DFT results

Within r2SCAN meta-GGA, a random solid solution of HfxY1−xIrGe (x = 0.25) (#62) is found to have an atomic volume of 18.1 Å^3/atom. PbAcO2Br (I4mm) was studied in r2SCAN+rVV10, where its atomic volume equals 22.5 Å^3/atom. Within r2SCAN meta-GGA, a random solid solution of RhAl1−xInx (x = 0.767) (#221) is found to have an atomic volume of 15.8 Å^3/atom. A random alloy of Sc0.25La0.75Pd3 (Pm-3m) was studied in r2SCAN meta-GGA, where its atomic volume equals 17.8 Å^3/atom. Within r2SCAN+rVV10, Tl2PuBrCl4 (#166) is found to have an atomic volume of 30.5 Å^3/atom. Within r2SCAN meta-GGA, scandium monotelluride (#194) is found to have an atomic volume of 25.4 Å^3/atom. When ScTe (P63/mmc) is measured, the volume is 24.71 Å³/atom (293 K, diffraction). A random solid solution of YTixAl1−xO3 (x = 0.875) (#62) was studied in r2SCAN+U, where its atomic volume equals 11.5 Å^3/atom. Within r2SCAN meta-GGA, a random solid solution of AlN1−xSbx (x = 0.067) (#186) is found to have an atomic volume of 11.2 Å^3/atom. Co3TeO8 (#166) was studied in r2SCAN+U+rVV10, where its atomic volume equals 10.6 Å^3/atom. Within r2SCAN+rVV10, the Ba-La-Ga compound BaLaGa (#129) is found to have an atomic volume of 36.1 Å^3/atom. Within r2SCAN+rVV10, a random solid solution of Mo(Se1−xTex)2 (x = 0.2575) (#160) is found to have an atomic volume of 22.2 Å^3/atom. A random solid solution of Ba5V2.5Cr2.5O14 (#164) was studied in r2SCAN+U (remark: The cell didn't keep the structure that is given, since the atoms of one kind of site moved 0.15 Å together, so its values are those of a distorted form), where its atomic volume equals 14.4 Å^3/atom. Within r2SCAN meta-GGA, a random solid solution of (ScxGd1−x)2O3 (x = 0.875) (#206) is found to have an atomic volume of 12.3 Å^3/atom. Within r2SCAN meta-GGA, Chevrel-phase YMo6Se8 is found to have an atomic volume of 20.6 Å^3/atom. Within r2SCAN meta-GGA, Gd3BiO3 (C2/m) is found to have an atomic volume of 19.6 Å^3/atom. Sc6AsS5 (#12) was studied in r2SCAN meta-GGA, where its atomic volume equals 18.1 Å^3/atom. A random alloy of Ag0.746Rh0.254 (Fm-3m) was studied in r2SCAN meta-GGA, where its atomic volume equals 16.3 Å^3/atom. Ba3Sr4(BO3)3F5 (#186) was studied in r2SCAN meta-GGA, where its atomic volume equals 14.7 Å^3/atom. As measured, it has a volume of 14.86 Å³/atom (293 K, diffraction). zircon-type YAsO4 (I41/amd) was studied in r2SCAN meta-GGA, where its atomic volume equals 13.1 Å^3/atom. Measurements on YAsO4 (I41/amd) find a volume of 12.40 Å³/atom (diffraction). A random alloy of CdS0.5Se0.5 (P63mc) was studied in r2SCAN+rVV10, where its atomic volume equals 26.7 Å^3/atom. Zr2Te3 (zirconium telluride) (#148) was studied in r2SCAN+rVV10, where its atomic volume equals 28.4 Å^3/atom. Within r2SCAN meta-GGA, a random solid solution of BaZrxSn1−xO3 (x = 0.095) (#221) is found to have an atomic volume of 14.2 Å^3/atom. Within r2SCAN+U, a random solid solution of NixMn1−xWO4 (x = 0.25) (#13) is found to have an atomic volume of 11.4 Å^3/atom. monoclinic Ta6S was studied in r2SCAN meta-GGA, where its atomic volume equals 17.5 Å^3/atom. In the lab, it shows a volume of 17.44 Å³/atom (diffraction). Within r2SCAN meta-GGA, TiCrAs (titanium chromium arsenide) (#189) is found to have an atomic volume of 14.9 Å^3/atom. Within r2SCAN meta-GGA, ferroelectric orthorhombic zirconia is found to have an atomic volume of 11.4 Å^3/atom. Measurements on it find a volume of 11.28 Å³/atom (diffraction). the Ba-Cu-Au compound Ba3CuAu (#12) was studied in r2SCAN+rVV10, where its atomic volume equals 39.9 Å^3/atom. Within r2SCAN meta-GGA, CuCrS2 (R3m) is found to have an atomic volume of 16.3 Å^3/atom. Measurements on CuCrS2 (R3m) find a volume of 16.35 Å³/atom (diffraction). Within r2SCAN meta-GGA, a random solid solution of Nb1.5Hf1.5Si2 (#127) is found to have an atomic volume of 16.8 Å^3/atom. the Ca-Au-Sn compound CaAuSn (#216) was studied in r2SCAN meta-GGA, where its atomic volume equals 26.0 Å^3/atom. Experiment gives CaAuSn (Pnma) a volume of 23.54 Å³/atom (diffraction). Within r2SCAN meta-GGA, Hf3Al3C5 (P63/mmc) is found to have an atomic volume of 11.9 Å^3/atom. Within r2SCAN+U, a random solid solution of LuNixRh1−xO3 (x = 0.5) (#62) is found to have an atomic volume of 10.8 Å^3/atom.